{"formula": "PbHg₂Zn₂Se₅", "sg": "No. 119", "xc": "DFT (PBEsol)", "electron effective mass [m_e]": 0.10}
{"formula": "K2AlGaTe4", "sg": "I-42m", "xc": "HSE06 hybrid DFT", "bulk modulus [GPa]": 19}
{"formula": "Y₂Rh₂In", "sg": "No. 71", "xc": "HISS", "density of states within about 0.2 eV of the Fermi level [states/eV per atom]": 0.444}
{"formula": "Heusler ScPd₂In", "sg": "No. 225", "xc": "optB88-vdW", "density of states within about 0.2 eV of the Fermi level [states/eV per atom]": 0.516, "mean Fermi velocity [10⁵ m/s]": 6.263}
{"formula": "rutile HfO₂", "sg": "No. 136", "case": "(001) plane strained biaxially by +1%", "xc": "TM", "energy relative to the unstrained cell [meV/atom]": 2.672, "mean in-plane stress, positive in tension [GPa]": 3.687}
{"formula": "CaYIr₂Al", "sg": "No. 5", "xc": "HSE06 hybrid DFT", "calculated band gap [eV]": 0.00}
{"formula": "TiAgAl₂", "sg": "No. 187", "xc": "WC", "formation energy [eV/atom]": -0.24}
{"formula": "YAlN2", "sg": "P3m1", "xc": "DFT (PBEsol)", "calculated smallest direct gap [eV]": 2.396}
{"formula": "Hg₂Zn₂Se₃Te", "sg": "No. 8", "case": "(001) plane strained biaxially by -2.4%", "xc": "PET-MAD-S 1.6 (machine-learned potential)", "remark": "without LO-TO splitting", "highest zone-center phonon [cm-1]": 220}
{"formula": "Pb₃CdS₄", "sg": "No. 47", "xc": "r2SCAN meta-GGA", "volume [Å³/atom]": 25.1}
{"formula": "MgHg₃S₂Se₂", "sg": "No. 42", "xc": "PET-OMat-S (machine-learned potential)", "shear modulus (Hill average) [GPa]": 15.89, "Young's modulus (Hill average) [GPa]": 42.77, "Poisson's ratio (Hill average)": 0.346, "longitudinal speed of sound in a polycrystal [km/s]": 3.262, "transverse speed of sound in a polycrystal [km/s]": 1.584, "elastic Debye temperature [K]": 174.9}
{"formula": "TiW3CN3", "sg": "P-6m2", "xc": "DFT (PBEsol)", "elastic constant C33 [GPa]": 899.0, "elastic constant C44 [GPa]": 254.3, "Poisson's ratio (Hill average)": 0.219, "longitudinal speed of sound in a polycrystal [km/s]": 7.341, "transverse speed of sound in a polycrystal [km/s]": 4.402, "elastic Debye temperature [K]": 675.0}
{"formula": "BaScZn₄", "sg": "No. 47", "xc": "DFT (PBEsol)", "calculated band gap [eV]": 0.00}
{"formula": "MoW₂N₆", "sg": "No. 21", "xc": "DFT-LDA", "calculated smallest direct gap [eV]": 0.848}
{"formula": "RbCs₂As", "sg": "No. 225", "xc": "DFT-LDA", "remark": "without LO-TO splitting", "highest zone-center phonon [cm-1]": 95}
{"formula": "Sc₃Al₃PNO₆", "sg": "No. 8", "xc": "HSE06 hybrid DFT", "remark": "doubtful: it includes the strain energy of another functional's geometry", "energy of mixing from Sc3Al3N2O6 and Sc3Al3P2O6 in the C2/m structure [meV/atom]": 24.67}
{"formula": "Cs₂SrF₄", "sg": "No. 139", "case": "(001) plane strained biaxially by -1%", "xc": "PET-OMAD-S+D3(BJ) (machine-learned potential)", "volume [Å³/atom]": 22.3}
{"formula": "TaMo₂N₃", "sg": "No. 38", "xc": "DFT (PBEsol)", "volume [Å³/atom]": 10.1}
{"formula": "Rb₄K₄SeS₃", "sg": "No. 6", "xc": "MACE-MPA-0 (machine-learned potential)", "bulk modulus [GPa]": 18}
{"formula": "cubic SrFeO₃", "xc": "r2SCAN meta-GGA", "remark": "without LO-TO splitting", "highest zone-center phonon [cm-1]": 536, "observed": "highest zone-centre phonon 559 cm⁻¹ (cubic perovskite, 300 K, far-infrared ellipsometry)"}
{"formula": "Y₃Pt₂Ga", "sg": "No. 123", "xc": "DFT (PBEsol)", "remark": "without LO-TO splitting", "highest zone-center phonon [cm-1]": 193}
{"formula": "Sr₂Zn₂Al", "sg": "No. 71", "xc": "DFT (PBEsol)", "formation energy [eV/atom]": -0.22}
{"formula": "Bi₄O₇", "sg": "No. 2", "case": "(100) plane strained biaxially by +1.5%", "xc": "r2SCAN meta-GGA", "energy relative to the unstrained cell [meV/atom]": 3.485, "mean in-plane stress, positive in tension [GPa]": 2.302}
{"formula": "KBrF2", "sg": "P63/mmc", "xc": "r²SCAN+D3(BJ)", "static dielectric constant": 5.1}
{"formula": "Na2BeGeSe3S", "sg": "P1", "xc": "DFT (PBEsol)", "volume [Å³/atom]": 22.8}
{"formula": "ordered Ge₀.₂₅Si₀.₇₅", "sg": "No. 115", "xc": "DFT (PBEsol)", "remark": "without LO-TO splitting", "highest zone-center phonon [cm-1]": 487, "observed": "Ge0.25Si0.75 (diamond-type random alloy, Fd-3m): highest zone-centre phonon 502 cm⁻¹ (film, 300 K, Raman scattering)"}
{"formula": "ZrSi₂Ge", "sg": "No. 139", "xc": "r²SCAN+rVV10", "calculated band gap [eV]": 0.00}
{"formula": "Ti₂Ag", "sg": "No. 139", "xc": "TM", "density of states within about 0.2 eV of the Fermi level [states/eV per atom]": 0.634, "mean Fermi velocity [10⁵ m/s]": 3.442}
{"formula": "CsRbCa₂Sb₂", "sg": "No. 99", "xc": "DFT (PBEsol)", "remark": "doubtful", "electron effective mass [m_e]": 0.59}
{"formula": "ordered InAs₀.₈Sb₀.₂", "sg": "No. 82", "xc": "r2SCAN meta-GGA", "remark": "without LO-TO splitting", "highest zone-center phonon [cm-1]": 220}
{"formula": "Pd₃PtS₄", "sg": "No. 69", "xc": "r2SCAN meta-GGA", "volume [Å³/atom]": 18.8}
{"formula": "ScAgS₂", "sg": "No. 156", "xc": "HSE06 hybrid DFT", "volume [Å³/atom]": 21.0}